Calculated properties

* α-dicobalt silicide: HSE06 net magnetization 0.84 μ_B/atom
* Ruddlesden-Popper Zr$_{2}$Ba$_{3}$S$_{7}$ (P4$_{2}$/mnm): r2SCAN+rVV10 lattice parameter a 7.094 Å, unit-cell edge length c 25.373 Å; vs experiment: a = 7.079, c = 25.437 Å (n=2 Ruddlesden-Popper, with octahedral rotation, single crystal, single-crystal X-ray diffraction)
* calcium zinc oxysulfide (CaZnOS) (P6$_{3}$mc): vdW-DF-cx calculated band-gap energy 2.81 eV; vs experiment: band gap = 3.7 eV (hexagonal)
* hexagonal YAlO3 (P63/mmc), on the r2SCAN structure: DD-r2SCANH with spin-orbit coupling calculated band-gap energy 6.79 eV
* chalcopyrite lithium gallium ditelluride: r²SCAN cell volume per atom 30.1 Å3/atom
* lanthanum rhodium oxide (LaRhO$_{3}$) (Pnma): r2SCAN+D3 lattice parameter a 5.728 Å, lattice constant b 7.883 Å, unit-cell edge length c 5.502 Å; vs experiment: a = 5.7, b = 7.897, c = 5.524 Å (294 K, diffraction, on the paper's own axes)
* triclinic cupric tungstate: PBEsol, at 300 K with vibrations, on the crystal relaxed again in that cell volume per atom 11.2 Å3/atom; vs experiment: volume = 11.10 Å³/atom (diffraction)
* cubic Mo$_{4}$GaS$_{8}$, on the r2SCAN structure: G0W0 from HSE06 calculated band-gap energy 0.87 eV